DFT results

Q: What does DFT-HSE06 give for BaPo (space group Fm-3m)?
A: The calculated energy gap is 2.06 eV.

Task: estimate the DFT-r2SCAN result for alpha-cristobalite SiO2 (space group P41212).
Answer: bulk modulus B 15 GPa
Experiment gives it a bulk modulus of 16.4 GPa (α-cristobalite, 298 K, adiabatic, Voigt-Reuss-Hill average).

Task: estimate the DFT-r2SCAN result for Sr3CrN3 (space group P63/m).
Answer: net spin moment 0.00 μB per atom

Q: What does DFT-r2SCAN give for SnWO4 (space group Pnna)?
A: The shear modulus is 43.7 GPa and the modulus of elasticity in tension is 111 GPa.

Task: estimate the DFT-r2SCAN result for Pd7Se2 (space group P2_1/c).
Answer: crystal density 10.54 g cm⁻³, signed distance to the hull of all other phases (positive above) 17 meV/atom, atomization energy per atom 3.92 eV atom⁻¹ and density of states at the Fermi energy 0.47 per eV per atom

Task: estimate the DFT-r2SCAN result for the (201) surface of Hf2MoSi2 (space group P4/mbm).
Answer: surface energy 2.26 J m⁻²

Task: estimate the the RPA on the bulk modulus (on r2SCAN's orbitals) result for ordered BeTe0.5Se0.5 (space group I-42d).
Answer: bulk modulus in the random-phase approximation 71.6 GPa

Q: What does AFQMC on the volume (with the RPA's size correction) give for Sr2PF (space group Pmmn)?
A: The bulk modulus K calculated with AFQMC is 50.4 GPa, the volume from auxiliary-field quantum Monte Carlo is 25.33 Å³ per atom and the AFQMC volume correction is -0.9 %.

Q: What does r2SCAN+rVV10 give for BaBiF5 (space group C2/c)?
A: The bulk modulus B is 75 GPa.

Task: estimate the DFT-r2SCAN result for Li4ZnN2 (space group Immm).
Answer: bulk modulus B 50 GPa

Q: What does AFQMC on the volume (against r2SCAN) give for β-GaAlO3?
A: The AFQMC volume correction is 0.6 %.

Q: What does DFT-r2SCAN give for HoMn2Al2C (space group P4/mmm)?
A: The formation energy from the elements is -0.29 eV atom⁻¹.

Q: What does DFT-r2SCAN give for Ba2FeO4 (space group P2_1/c)?
A: The net spin moment is 0.00 μB per atom.

Q: What does DFT-r2SCAN give for the (100) surface of Ba4BiInO8 (space group Cmmm)?
A: The surface energy is 0.87 J m⁻².

Q: What does r2SCAN+rVV10 give for smithsonite (zinc carbonate) (space group R-3c)?
A: The shear modulus is 61 GPa and the modulus of elasticity in tension is 160 GPa.

Q: What does DFT-r2SCAN give for CaFe5As3 (space group P2_1/m)?
A: The V/N is 15.2 Å³ per atom.
In the lab, it shows a volume of 14.78 Å³/atom (293 K, diffraction).

Q: What does DFT-PBEsol give for Cr3AlC2 MAX phase?
A: The calculated energy gap is 0.00 eV.

Task: estimate the the RPA on formation and cohesion (on r2SCAN's orbitals) result for Y3PSe2 (space group Immm).
Answer: cohesive energy in the random-phase approximation 5.50 eV atom⁻¹ and RPA energy of formation ΔEf -2.01 eV atom⁻¹

Task: estimate the DFT-r2SCAN result for a HfTa2B4(114) slab (space group Immm).
Answer: surface energy 3.40 J m⁻²

Task: estimate the the RPA on the bulk modulus (on r2SCAN's orbitals) result for Pd4AuBi (space group P4/mmm).
Answer: bulk modulus in the random-phase approximation 155.6 GPa

Task: estimate the DFT-r2SCAN result for Ba3SrSb2O9 (space group P-1).
Answer: bulk modulus B 94 GPa

Task: estimate the DFT-r2SCAN result for rocksalt strontium selenide.
Answer: formation energy from the elements -2.38 eV atom⁻¹
In experiments on it, the formation enthalpy is -385.8 kJ/mol, or -1.999 eV/atom (298 K).

Task: estimate the DFT-r2SCAN result for a sodium dititanate(201) slab (space group C2/m).
Answer: surface energy 0.59 J m⁻²

Task: estimate the DFT-r2SCAN result for Ti3ON3 (space group Cmcm).
Answer: shear modulus 149 GPa and modulus of elasticity in tension 375 GPa